Crystal; Space group; Theory; V/N [A^3/atom]; experiment
rock salt ZnO; Fm-3m, #225; PW91; 10; ZnO (P63mc): volume = 11.90 Å³/atom (298 K, diffraction)